Simulation summary

1. TiNBr in R-3m, -1% uniaxial strain along [11-20]: DD-RSH-CAM theoretical smallest direct gap 2.781 eV
2. CaMg2Se3 in P-3m1: HSE06 theoretical smallest direct gap 3.463 eV
3. Ag₂TeBr₄I₂ in I4/m: r2SCAN-L theoretical smallest direct gap 0.947 eV
4. Hg₂SnGeP₄ in I-4: evGW@r2SCAN theoretical smallest direct gap 0.504 eV
5. Ag₂HfWO₆ in R-3: TPSSh theoretical smallest direct gap 2.472 eV
6. CuIn₂PSe₂ in I-4m2: sX-LDA theoretical smallest direct gap 0.905 eV, hole mass (harmonic mean over directions) 0.219 m_e
7. Ag2PbSnS2Se2 in C2: PBEsol0 theoretical smallest direct gap 2.266 eV
8. Rb₂SBr₄I₂ in C2/m: r2SCAN theoretical smallest direct gap 1.359 eV
9. GaAlN₂ in Pmmn, -3% equibiaxial strain in (100), other strain components zero: TASK theoretical smallest direct gap 4.239 eV
10. CdHgZn2S4 in Cm, at 2 GPa: HSE06 theoretical smallest direct gap 2.077 eV
11. CdZn₄Se₅ in R3m: vdW-DF-cx theoretical smallest direct gap 0.774 eV; vs measured: Cd0.2Zn0.8Se (alloy, zincblende, F-43m): band gap 2.37 eV (film, 300 K, spectroscopic ellipsometry)
12. In₃GaAl₃As₇ in R3m: HSE06 theoretical smallest direct gap 0.987 eV